Formula, Space group, System, Method, Remark, Result, experimental value
hexagonal WSSe, "P-6m2, No. 187", -, HSE06+D3, -, theoretical band gap 1.3 eV, "WSSe (P3m1): optical gap = 1.89 eV (film, 1 layer, 4 K, reflectance contrast and photoluminescence)"
Ti4NiGaC2, P-6m2, -, MACE-MPA-0 (machine-learned potential), -, shear modulus (Hill average) 50.64 GPa; Young's modulus (Hill average) 136.0 GPa; elastic constant C11 243.5 GPa; elastic constant C12 92.59 GPa; elastic constant C13 97.03 GPa; elastic constant C33 238.1 GPa, -
tetragonal Fe7Ga, "I4/mmm, No. 139", -, r2SCAN+rVV10, -, energy of formation -0.1 eV per atom, -
tetragonal Y4Rh3Pd, "P4/mmm, No. 123", -, r2SCAN+SOC, -, volume 20 Å³ per atom, -
orthorhombic SrCaAuZn, "Amm2, No. 38", -, DFT-HSE06, -, density of states within about 0.2 eV of the Fermi level 0.555 states/eV per atom; mean Fermi velocity 4.939 10⁵ m/s, -
BaSb2As2O11, R-3m, -, DFT-PBEsol, doubtful, mean electronic relative permittivity 3.672; long-wavelength refractive index (mean over directions) 1.916, -
trigonal LiNbO3, -, "+2% biaxial strain in the (0001) plane, other dimensions held", DFT-r2SCAN, -, static permittivity 37, "unstrained LiNbO3 (R3c): static permittivity = 28 (single crystal, 298 K, component along modulating field)"
rhombohedral CsRb2Mg3H9, "R3m, No. 160", -, DFT-HSE06, doubtful: it includes the strain energy of another functional's geometry, energy of mixing from CsMgH3 and RbMgH3 in the R-3m structure 1.605 meV/atom, -
rhombohedral Ga7P5As2, "R3m, No. 160", -, PET-MAD-S 1.6 (machine-learned potential), -, volume 21 Å³ per atom, -
rhombohedral Ga7N3Sb4, "R3, No. 146", -, DFT-r2SCAN, without LO-TO splitting, top optical phonon 507 cm⁻¹, -
monoclinic Sc6As2PSe3, "C2/m, No. 12", -1.2% uniaxial strain along [100], r2SCAN+D3(BJ), -, volume 20 Å³ per atom, -
Ga2Al2Te3S3, Cm, -, DFT (LDA), doubtful, mean electron mass 0.34 electron masses, -
Na2CdSiS3Te, Cm, -, PET-MAD-S 1.6 (machine-learned potential), -, energy of formation -0.9 eV per atom, -
monoclinic ZrMoSe2Te2, "P2/m, No. 10", -, r2SCAN+rVV10, -, density of states within about 0.2 eV of the Fermi level 0.540 states/eV per atom; spin polarisation near the Fermi level 35.33 %; largest spin moment on one atom 1.276 μB, -
Al2B3N5, I-4m2, at 5 GPa, DFT-PBEsol, -, volume 7 Å³ per atom, -
rhombohedral CrAlGa3, "R-3m, No. 166", -, DFT-PBEsol, -, volume 17 Å³ per atom, -
monoclinic Sr2Ti2SnO8, "C2/m, No. 12", -, Hartree-Fock, -, highest zone-centre vibration of the computed cell 745.6 cm⁻¹, -
cubic LiZrPdAl, "F-43m, No. 216", -, PET-OMAD-S (machine-learned potential), -, energy of formation -0.6 eV per atom, -
rhombohedral BiAlF6, "R-3, No. 148", at 12 GPa, vdW-DF3-opt2, -, volume 11 Å³ per atom, -
ZrSn3S7Se, P3m1, +3.38% shear strain between [11-20] and [1-100], rVV10, without LO-TO splitting, top optical phonon 328 cm⁻¹, -
trigonal ordered Sn0.5Ge0.5, "P3m1, No. 156", -, revTPSS, -, volume 29 Å³ per atom, -
Cu2InBTe2Se2, P1, -, DFT-r2SCAN, -, mean electron mass 0.11 electron masses, -
trigonal SrOsRuO6, "P312, No. 149", -, SOGGA11, -, volume 15 Å³ per atom, -
orthorhombic Cu2CdSnS2Te2, "Fmm2, No. 42", at 0.5 GPa, DFT-PBEsol, -, lowest optical phonon at the zone centre (negative if imaginary) 42.87 cm⁻¹, -